Calculated properties

compound; space group; case; theory; remark; result; measured
B6 Ca1 O12 Sr2; No. 148; -; MACE-MPA-0 (machine-learned potential); -; average volume per atom 12.2 Å³ per atom; -
ordered Hf0.5Zr0.5IrCoPb; No. 115; -; PBEsol; -; "density of states N(E) averaged over approximately EF ± 0.2 eV 0.615 states/eV per atom; spin polarization around the Fermi energy 30.48 %; shear modulus (VRH average) 43.38 GPa; Young's modulus (Voigt–Reuss–Hill average) 120.1 GPa; elastic stiffness constant C11 219.0 GPa; elastic stiffness constant C12 120.3 GPa"; -
Au4Ga3Sb3; P3m1; -; AM05; -; density of states N(E) averaged over approximately EF ± 0.2 eV 0.379 states/eV per atom; -
Pb3 Se1 Te5 Zn3; No. 8; -; N12; -; hole effective mass (harmonic mean over directions) 0.351 m₀; -
Fe6 Ir1 Nb1; No. 123; -; r2SCAN; -; magnetization M 1.91 μB per atom; -
Co3 Mo1 Ru6; No. 156; biaxial ε∥ = +1%, (10-10) plane; HSE06; -; "density of states N(E) averaged over approximately EF ± 0.2 eV 0.534 states/eV per atom; spin polarization around the Fermi energy 4.16 %; max. atomic spin moment ms 2.289 μ_B"; -
ordered HgGeP0.5As1.5; No. 7; -; LDA; doubtful: it includes the strain energy of another functional's geometry; energy per atom referenced to the C2-ordered phase with 50% unlike pairs 1.828 meV/atom; -
BaBiO3; Pm-3m; at 2 GPa; vdW-DF2; -; calculated band gap Eg 0.00 eV; -
U2RuGa8; P4/mmm; +0.8% uniaxial strain along [001]; HSE06; "not the ground state; doubtful"; average volume per atom 18.9 Å³ per atom; unstrained U2RuGa8 (P4/mmm): volume = 18.53 Å³/atom (diffraction)
Ge2 W1; No. 139; biaxial ε∥ = -2.4%, (110) plane; MS-PBEl; -; "density of states N(E) averaged over approximately EF ± 0.2 eV 0.206 states/eV per atom; average electron speed at the Fermi level 4.571 10⁵ m/s"; -
C20H8F2Mn2O8S2; P-1; -; DD-RSH-CAM+SOC; -; calculated smallest direct gap 5.030 eV; -
In; I4/mmm; -; SCAN; -; "density of states N(E) averaged over approximately EF ± 0.2 eV 0.391 states/eV per atom; average electron speed at the Fermi level 16.55 10⁵ m/s"; -
Hf1 Mn2 O9 Sr3; No. 164; -; rSCAN; doubtful: it includes the strain energy of another functional's geometry; heat of formation -3.00 eV atom⁻¹; -
Ba1 Co3 O6 Sr2; No. 5; -; LDA; -; "density of states N(E) averaged over approximately EF ± 0.4 eV 0.702 states/eV per atom; spin polarization around the Fermi energy -88.41 %; max. atomic spin moment ms 2.439 μ_B"; -
CsSrBi; P4/nmm; at 1 GPa; HSEsol; -; "onset of the high-absorption region (α ≥ 10/μm) 2.144 eV; reflectance at 589 nm 29.93 %; index of refraction n for 589 nm light 3.359; absorption index k at 589 nm 0.419; index of refraction n for 193 nm light 0.993; absorption index k at 193 nm 1.095"; -
ordered TaW0.8Mo0.2; No. 123; +3% [110] uniaxial strain; WC; -; density of states N(E) averaged over approximately EF ± 0.2 eV 0.668 states/eV per atom; -
C18H12N2Se2; No. 2; -; HSE06+D3(BJ); doubtful: it relaxed to a cell whose proportions differ from the given one's by over 8%; average volume per atom 10.8 Å³ per atom; -
F3 Gd1; No. 194; -; mBEEF; -; max. atomic spin moment ms 6.824 μ_B; -
Co1 Fe4 Ga5; No. 123; biaxial ε∥ = +2%, (001) plane; PBEsol+DMFT; -; "largest long-lived d-shell local moment in the paramagnetic state 0.775 μ_B; largest instantaneous d-shell magnetic moment 1.847 μ_B; quasiparticle mass renormalization 1.855"; -
B2 S4 Sr1; No. 148; -; HSE06; -; calculated band gap Eg 4.03 eV; -
Na1 Nb1 S2; No. 187; -; vdW-DF-cx; -; calculated band gap Eg 0.54 eV; -
DyCuPb; P4/nmm; -; r2SCAN; -; "density of states N(E) averaged over approximately EF ± 0.4 eV 1.317 states/eV per atom; spin polarization around the Fermi energy -61.30 %; max. atomic spin moment ms 4.814 μ_B; energy relative to the F-43m ordering 323.0 meV/atom"; -
Fe6 Pd1 Pt1; No. 12; atomic ordering with C2/m symmetry; PBEsol; -; "density of states N(E) averaged over approximately EF ± 0.4 eV 1.158 states/eV per atom; spin polarization around the Fermi energy -36.00 %; max. atomic spin moment ms 2.699 μ_B"; -
O12 U1 Y6; No. 148; -; PBEsol; -; calculated smallest direct gap 2.024 eV; -